First-principles data

Calculations on Ti₃SnO₈ in P2 with HSE06 yield a theoretical VBM–CBM gap of 4.04 eV.
Calculations on TbCuSb2 in P4/nmm with r²SCAN (remark: 4f moments left out) yield a net spin moment of 0.00 μB/atom.
With r²SCAN, we obtain for the (102) surface of YCuSb2 in P4/nmm an E_surf of 0.70 J m-2.
Calculations on Hf3Cu2 in P42/mnm (no spin) with r²SCAN+rVV10 yield a ΔH_f of -0.08 eV/atom.
With r²SCAN+DMFT at 300 K with U = 6.6 eV and a fixed double counting, paramagnetic, we obtain for Fe₅B₃ in I4/mcm (u: 6.6, double counting: fixed, kelvin: 300) a paramagnetic DMFT band gap of 0.0 eV.
Calculations on the (001) surface plane of Zn₂SnS₄ in I-4 with r²SCAN+rVV10 yield an electron affinity (semilocal DFT) of 4.20 eV and a semilocal ionization energy of 6.13 eV.
Calculations on WHg₇As₁₆ in P1 with r²SCAN yield a density of 7.16 g/cc, a signed distance to the hull of all other phases (positive above) of 179 meV/atom, an atomization energy per atom of 2.21 eV/atom and a DOS at E_F of 0.19 per eV per atom.
Calculations on Zn3Al2S6 in R3 with r²SCAN+rVV10 yield a modulus of elasticity in shear of 30 GPa and a modulus of elasticity of 77 GPa.
Calculations on Ca₂PtTiO₆ in P2₁/c with r²SCAN yield a density of 6.13 g/cc, a signed distance to the hull of all other phases (positive above) of 23 meV/atom and an atomization energy per atom of 5.75 eV/atom.
Calculations on the (001) surface plane of HfAu₂ in I4/mmm with r²SCAN (remark: on (001), next to Au and Hf) yield a r2SCAN activation energy for H₂O dissociation from the gas phase of 0.75 eV, a r2SCAN H₂O* dissociation barrier of 1.00 eV and a r2SCAN transition-state energy for H₂O dissociation of 0.75 eV.
Calculations on C36 ZrFe₂ with r²SCAN yield a V/N of 15.0 A^3/atom. Experimentally, ZrFe2 (Fd-3m) has a volume of 14.83 Å³/atom (diffraction).
With r²SCAN+U, we obtain for Ac₃CoO₆ in P2₁/c a ΔH_f of -2.93 eV/atom.
With r²SCAN, we obtain for BaPt₅ in P6/mmm a net spin moment of 0.00 μB/atom.
With r²SCAN, against HSE06's band edges, we obtain for Clᵢ in α-SrSiO₃ in C2/c an E_C − E_D of 5.27 eV, an acceptor transition level relative to the valence band maximum of 1.73 eV and a depth of the defect's deepest level from the nearer band edge of 1.73 eV.
With r²SCAN, we obtain for the (123) surface plane of Ca₃Pd₂Ga₉ in Immm an E_surf of 0.99 J m-2.
With band alignment (HSE06, as a correction to r²SCAN), we obtain for the (011) surface of BaNb2O6 in C2221 (remark: from the mean of two faces 0.9 eV apart; about 1.0 eV more on a face of like energy) a ΔE_c vs cubic SiC (HSE06) of 1.28 eV.
With PBEsol, we obtain for the (001) surface plane of HfMoGe in Pnma an electron work function of 4.39 eV.
Calculations on Sc₂TiN₃ in C2/m with r²SCAN yield a ΔH_f of -2.10 eV/atom.
Calculations on BaTi₆O₁₃ in P-1 with r²SCAN yield a ΔH_f of -3.36 eV/atom.
Calculations on the (100) surface plane of NbGaGe in Fdd2 with r²SCAN+rVV10 yield an electron work function of 3.87 eV.
Calculations on Rb₇Na₄LiCe₄F₂₄ in P1 with r²SCAN+U yield a density of 3.88 g/cc and a signed distance to the hull of all other phases (positive above) of 61 meV/atom.
Calculations on Ag₂GaAlO₄ in P-3m1 with r²SCAN, without spin-orbit coupling, over all directions yield an electron effective mass m* of 0.43 m0.
With r²SCANh, we obtain for Ga₂₄ZrSi₅O₄₈ in P2/m a theoretical VBM–CBM gap of 4.35 eV.
With r²SCAN, we obtain for Heusler Ru₂MnSi in Fm-3m a ΔH_f of -0.56 eV/atom.